Crystal & Space group & Case & Theory & Remark & Electron effective mass m* [m_0] & observed \\
\hline
In4TeSeS2 & - & isolated sheet, uniaxial strain ε_yy = +2%, y in-plane and ⊥ shortest lattice vector & PBEsol & - & 0.20 & - \\
InGaAl4N6 & P3m1 & - & PBE & - & 0.30 & - \\
LiBSiO4 & I-4 & - & PBE & - & 0.57 & - \\
CaSrTi2O6 & Pmm2 & (001) biaxial strain, ε = -1% & PBE & - & 0.69 & - \\
HfSnSeS3 & - & isolated sheet, uniaxial strain ε_yy = +1.6%, y in-plane and ⊥ shortest lattice vector & PBE & doubtful: the gap is so narrow that the bands may be inverted & 0.37 & - \\
GeBi3SbS7 & P3m1 & (0001) biaxial strain, ε = -2% & LDA & doubtful: the gap is so narrow that the bands may be inverted & 0.16 & - \\
1T-vanadium dichloride & P-3m1 & - & PBE+D3(BJ) & not the ground state & 1.21 & - \\
YLu2ScO6 & R3 & - & PBEsol & - & 0.51 & - \\
ZrTi3O8 & C222 & +0.5% strain applied along the [010] axis & PBE & - & 0.70 & - \\
hexagonal boron nitride & - & -1% strain applied along the [1-100] axis & rev-vdW-DF2 & - & 0.52 & - \\
YInAl2O6 & Cm & - & PBEsol & - & 0.35 & - \\
CsCu2Cl3 & Cmcm & - & AM05 & doubtful: it relaxed to a cell whose proportions differ from the given one's by over 8% & 0.44 & - \\
Hf2SnSiO8 & I-4m2 & -1.2% strain applied along the [110] axis & PBE & - & 0.54 & - \\
aluminium tantalate (AlTaO4) & P-4m2 & at a pressure of 16 GPa & AM05 & doubtful & 0.81 & - \\
Na4MoWO8 & F-43m & +1.2% strain applied along the [110] axis & optB88-vdW & doubtful & 7.42 & - \\
TiMoN2O2 & C2/m & - & PBEsol & - & 0.87 & - \\
gamma-indium monoselenide & - & -1.6% strain applied along the [11-20] axis & PBE+D3(BJ) & - & 0.07 & unstrained InSe (gamma-rhombohedral, R3m): electron mass 0.08 m_e (along c, quoted measured value from earlier work) \\
Sr2HfSnO6 & P4/mbm & - & r2SCAN+rVV10 & - & 0.38 & - \\
Zn4SSe2Te & P3m1 & +2.4% biaxial strain in the (0001) plane, other dimensions held & PBE & doubtful: the gap is so narrow that the bands may be inverted & 0.09 & - \\
TiSiC2 & P3m1 & - & r2SCAN & doubtful & 0.93 & - \\
TaNb2VO10 & Pm & - & GLLB-SC & doubtful & 3.02 & - \\
Ga4TeSe2S & Cm & -1.2% biaxial strain in the (001) plane & PBEsol & - & 0.17 & - \\
Sr2HfTiO6 & P4/m & - & PBE & - & 0.71 & - \\
Ga3Al2Sb5 & I-4m2 & - & LAK & - & 0.06 & - \\